| Compound | Symmetry | Case | Theory | Cell volume per atom [Å^3/atom] | experiment |
|---|---|---|---|---|---|
| TaW4Ru4 | I4/mmm | - | SevenNet-0 (machine-learned potential) | 15 | - |
| C6F4I2 | P2_1/c | (001)-plane biaxial strain: +1% | rVV10 | 17 | unstrained C6F4I2 (P21/c): volume 17.39 Å³/atom (180 K, diffraction) |